Simulation summary

compound; symmetry; system; method; remark; result; experiment
Sn2K2CS; #156; +4.5% shear, axes [1-100] and [0001]; DFT-PBE; -; "density of electronic states g(E) within roughly 0.2 eV on either side of the Fermi level 0.747 states/eV per atom; energy relative to the unstrained structure 1.846 meV atom⁻¹; shear component of the stress tensor 0.455 GPa"; -
IrTi3Si4; #6; -; DFT (r2SCAN); -; enthalpy of formation -0.65 eV/atom; -
HAlO2; #31; -; PBE+D3(BJ); without LO-TO splitting; highest phonon wavenumber at q = 0 (without LO–TO splitting) 2339 cm⁻¹; HAlO2 (boehmite, orthorhombic, Cmc21): highest zone-centre phonon 3290 cm⁻¹ (powder, 300 K, FTIR)
rock-salt NaCl; Fm-3m; -; PBE0; -; calculated minimum vertical band gap 7.085 eV; band gap 8.5 eV (NaCl structure, approximate value)
Be3InPBi2; #187; -; PET-MAD-S 1.6 (machine-learned potential); -; volume 21.6 Å³/atom; -
VIrSr2O6; #87; (110) plane strained biaxially by +3%; DFT (r2SCAN); -; calculated minimum vertical band gap 0.464 eV; -
In3GaS6; R3; -3% biaxial strain in the (0001) plane; revTPSS; -; electron effective mass 0.09 mₑ; -
Al3AsSb2; #119; -; DFT (LDA); -; hole eff. mass (directional harmonic avg.) 0.170 mₑ; -
In2GeSnO7; #8; -; DFT-PBEsol; -; volume 13.7 Å³/atom; -
SnZrS4; -; atomically thin sheet; DFT (LDA); -; conduction band minimum below the vacuum level 6.49 eV; -
Hf2SnO6; P-3m1; at 5 GPa; PET-MAD-S 1.6+D3(BJ) (machine-learned potential); without LO-TO splitting; highest phonon wavenumber at q = 0 (without LO–TO splitting) 614 cm⁻¹; -
ordered Ta0.5Nb0.5C; #164; -; SevenNet-l3i5 (machine-learned potential); -; "C44 102.4 GPa; Poisson's ratio νH in the Hill approximation 0.289; isotropic aggregate VP 6.559 km/s; vt (polycrystal) 3.571 km/s; Debye temperature from elastic constants 518.2 K"; -